Simulation summary

formula & space group & method & atomic volume [Å3/atom] & measured \\
\hline
La2MgCoO6 & P21/c & r2SCAN+U & 12.0 & - \\
CoCuF$_6$Rb & Cc, no. 9 & r2SCAN+U & 14.9 & - \\
MnNiSb2 & P-3m1 & r2SCAN+rVV10 & 19.0 & - \\
Mn$_2$O$_3$ & Fdd2, no. 43 & r2SCAN+U & 10.1 & Mn2O3 (Ia-3): volume 10.48 Å³/atom (diffraction) \\
O$_8$RbRe$_2$Tl & I$\bar{4}$, no. 82 & r2SCAN+rVV10 & 17.8 & - \\
AlCsSi & P4/nmm, no. 129 & r2SCAN & 29.2 & - \\
CoFe$_3$Sc$_2$ & P6$_3$/mmc, no. 194 & r2SCAN & 14.5 & - \\
F$_8$NbRe & Cmmm, no. 65 & r2SCAN & 12.9 & - \\
Be$_2$C$_9$Sc$_2$Ta$_6$ & R$\bar{3}$m, no. 166 & r2SCAN & 10.7 & - \\
Al$_2$BeS$_4$ & Fd$\bar{3}$m, no. 227 & r2SCAN+rVV10 & 16.3 & - \\
F$_6$MnNaTi & P4$_2$nm, no. 102 & r2SCAN & 13.0 & - \\
GaIr$_3$Se$_5$ & Pmn2$_1$, no. 31 & r2SCAN+rVV10 & 18.6 & - \\
defect chalcopyrite CdIn2Te4 & I-4 & r2SCAN & 36.4 & volume 34.10 Å³/atom (diffraction) \\
EuPt$_2$Sb & P6$_3$/mmc, no. 194 & r2SCAN & 21.6 & - \\
Ba12Ho7AlO24 & P-1 & HSE06 & 17.2 & - \\
ClNaO$_2$ & C2/c, no. 15 & PBE & 16.3 & - \\
KCaFe4As4 & P4/mmm & r2SCAN+rVV10 & 19.6 & - \\
Ni9O10 & Cmmm & r2SCAN+U & 9.4 & - \\
H$_4$InRb$_2$Tl & C2/m, no. 12 & r2SCAN & 24.0 & - \\
MnPPt$_5$ & P4/mmm, no. 123 & r2SCAN & 15.1 & - \\
NiSb2 & Pa-3 & r2SCAN+rVV10 & 20.3 & NiSb2 (Pnnm): volume 19.00 Å³/atom (diffraction) \\
RbLuSe2 & R-3m & r2SCAN+rVV10 & 28.9 & volume 29.06 Å³/atom (153 K, diffraction) \\
AsAuRb$_2$ & Cmcm, no. 63 & HSEsol & 32.0 & - \\
FeO & Ama2, no. 40 & r2SCAN+U & 11.8 & FeO (R-3m): volume 10.07 Å³/atom (8 K, diffraction) \\
CeMg2Si2-type As$_2$BaPd$_2$ & - & PBE & 22.5 & - \\
As$_2$Ba$_2$Ge & P2$_1$/c, no. 14 & r2SCAN+rVV10 & 31.2 & - \\
TlRh2SbO6 & C2/m & r2SCAN+rVV10 & 15.9 & - \\
Cl$_6$CrW & R3, no. 146 & r2SCAN+U & 22.9 & - \\
CaSn$_3$Sr$_5$ & P3m1, no. 156 & r2SCAN & 41.6 & - \\
I$_2$La$_3$N$_5$Ti$_2$ & Cmmm, no. 65 & r2SCANh & 20.5 & - \\
ZrTc2 & Fd-3m & r2SCAN & 17.0 & ZrTc2 (P63/mmc): volume 17.01 Å³/atom (diffraction) \\
Hf$_3$O$_8$Rb$_4$ & R$\bar{3}$m, no. 166 & r2SCAN & 16.1 & - \\